1. cadmium mercury zinc telluride CdHgZn2Te4 (I-4): DFT-PBEsol lattice parameter along the a axis 6.297 Å, cell length c 12.49 Å, volumetric mass density 6.398 g/cm³, average nearest-neighbor distance 2.677 Å, shortest Zn–neighbor distance in the first coordination shell 2.633 Å, distance from zinc to the furthest atom in its first coordination sphere 2.633 Å
2. HfZr intermetallic (P-6m2), (0001)-plane biaxial strain: -3%: PET-OMat-S (machine-learned potential) average volume per atom 22 Å³/atom
3. C1b NiMnSb, at 5 GPa: SevenNet-0 (machine-learned potential) average volume per atom 16 Å³/atom [experiment: NiMnSb (F-43m) at ambient pressure: volume 17.29 Å³/atom (diffraction)]
4. magnesium zinc selenide MgZnSe2 (P3m1), (0001)-plane biaxial strain: +0.8%: DFT-PBE calculated direct gap E_g,dir 1.506 eV
5. CoPtNi2 intermetallic (Cmmm): WC net magnetic moment μ 0.9 μB per atom
6. anatase (titania), (001)-plane biaxial strain: +1%: DFT-PBEsol average volume per atom 11 Å³/atom [experiment: unstrained TiO2 (I41/amd): volume 11.36 Å³/atom (diffraction)]
7. niobium molybdenum sulfide NbMoS4 (P-6m2): TPSS density of states within about 0.2 eV of the Fermi energy 0.423 states/eV per atom
8. Sr2TiSnO6 (I4/m): DFT-PBEsol formation energy per atom -2.8 eV atom⁻¹